Calculated properties

| compound | experimental value | functional | remark | result |
|---|---|---|---|---|
| Cmcm InPO4 (010)/P63/mmc Li3P (10-11) interface | - | r2SCAN+rVV10 | - | interfacial work of separation 2.40 J m⁻²; closest atomic contact across the interface 1.82 angstrom; interface dipole Δ 3.04 eV |
| delafossite PdCrO2 | band gap = 0 eV (a metal, no gap) | r2SCAN meta-GGA | - | computed bandgap energy 0.0 eV |
| PdS2/HfS2 vdW heterojunction | - | r2SCAN+rVV10 with HSE06 band edges | this method failed a lab check: barrier for holes | VBO (HfS2 − PdS2) -0.636 eV |
| I-42d MgGeAs2 (100)/P63/mmc SrIn2P2 (0001) interface | - | r2SCAN+rVV10 with HSE06 band edges | - | VBO (MgGeAs2 − SrIn2P2) -0.418 eV; CBO (MgGeAs2 − SrIn2P2) 0.0922 eV |